PBEsol+D3(BJ) predicts that trigonal BaSi2 (P-3m1) has a density of states within about 0.2 eV of the Fermi level of 0.377 states/eV per atom and a mean Fermi velocity of 5.907 10⁵ m/s.

r2SCAN gives Mo₂InCsO₈ (P-3m1) (+1.2% axial strain in the [11-20] direction) an energy relative to the unstrained cell of 0.457 meV/atom and a uniaxial stress, positive in tension of 0.723 GPa.

B3LYP predicts that CaMnO₃ (calcium manganese oxide) (Cmcm) has a largest spin moment on one atom of 2.687 μB. In the lab, CaMnO3 (perovskite, Pnma) shows an ordered moment of 2.7 μB (for Mn, 97% of Mn as Mn4+).

PET-MAD-S 1.6+D3(BJ) (machine-learned potential) gives C₆H₂₂Br₄N₂Sn (P-1) (4 GPa) a lowest optical phonon at the zone centre (negative if imaginary) of 48.99 cm⁻¹.

LDA predicts that Cu₂Pt₅Zr (I4/mmm) has a theoretical band gap of 0.0 eV.

HSE06 predicts that Cu₄PtSr (P-6m2) has a theoretical band gap of 0.0 eV.

PBEsol predicts that Ni₇CoSi₂Ge₂ (Pm) ((010) plane strained biaxially by +2%) has a volume of 11 Å³/atom.

PBEsol predicts that HgCd₅Se₄Te₂ (P3m1) has a bulk modulus of 47 GPa.

rev-vdW-DF2 predicts that α-mercury(II) sulfide (0.5 GPa) has a hole mass (harmonic mean over directions) of 1.130 m_e.

r2SCAN gives AgV₇ (Im-3m) a volume of 14 Å³/atom.

PBEsol gives GdAg2In (Pm-3m) a volume of 21 Å³/atom. As measured, GdAg2In (Fm-3m) has a volume of 21.12 Å³/atom (diffraction).

PBEsol predicts that zinc blende mercury(II) selenide (F-43m) has an energy relative to the P63/mmc structure of -111.4 meV/atom.

rMS-RPBEl gives CrFePt6 (P4/mmm) a density of states within about 0.2 eV of the Fermi level of 1.060 states/eV per atom, a spin polarisation near the Fermi level of 37.00 % and a largest spin moment on one atom of 3.445 μB.

r2SCAN gives Ag3AuHg2O8 (P-1) (+2% uniaxial strain along [100], other dimensions held) an electron effective mass of 2.75 m_e.

PBEsol gives LiLuNiSi (F-43m) a bulk modulus of 112 GPa.

r2SCAN predicts that ordered V₃Sn₀.₅Si₀.₂₅Ge₀.₂₅ (Fm-3) has a density of 6.987 g/cm³, a mean distance to the nearest neighbour of 2.393 Å, a lattice constant a of 9.664 Å and a mean distance from the Sn site to its 12 nearest neighbours of 2.731 Å.

HSE06 gives C8H26Al2N4 (P-1) a theoretical band gap of 5.0 eV.

HSE06+BSE predicts that wolframite-type gallium orthotantalate ((010) plane strained biaxially by +1%) has a refractive index at 589 nm with excitons of 2.268.

TM gives TiNi4Zn2Ge (Immm) (remark: doubtful: it includes the strain energy of another functional's geometry) an energy relative to the P4/mmm order with 100% unlike pairs of -3.078 meV/atom.

PBEsol predicts that CoRuCe (Imma) has a theoretical band gap of 0.0 eV.

PBEsol gives AlLaAs₂O₆ (R-3) an electron effective mass of 2.90 m_e.

LAK gives TiTaO4 (I-4m2) (+0.8% biaxial strain in the (001) plane) a theoretical band gap of 0.0 eV.

r2SCAN predicts that Zr₂N₂Te (Immm) (remark: doubtful) has an electron effective mass of 0.40 m_e.

MACE-MPA-0 (machine-learned potential) gives NiPd₃Co₄ (Immm) a formation energy of 0.0 eV/atom.